Computed values

According to PBE, ZnSrCl4 [I4_1/a] has a cell volume per atom of 26.3 Å³ per atom. At the r²SCAN+rVV10 level, CsSb2O3Br [R3m] shows a cell volume per atom of 25.9 Å³ per atom. At the r²SCAN+U level, MnCoF8 [P-1] shows a cell volume per atom of 11.9 Å³ per atom. According to r²SCAN+rVV10, Co2Cs8S5I3 [Cm] has a cell volume per atom of 41.1 Å³ per atom. According to r²SCAN+rVV10, NaNi2F6 [C2] has a cell volume per atom of 11.8 Å³ per atom. According to r2SCAN, Sn2Hf [P6_222] has a cell volume per atom of 22.3 Å³ per atom. At the r2SCAN level, BiPd [P6_3/mmc] shows a cell volume per atom of 22.6 Å³ per atom. In experiments on BiPd (Cmc21), the volume is 20.90 Å³/atom (diffraction). At the PBEsol level, Ni5Co12Y2 [Cm] shows a cell volume per atom of 12.1 Å³ per atom.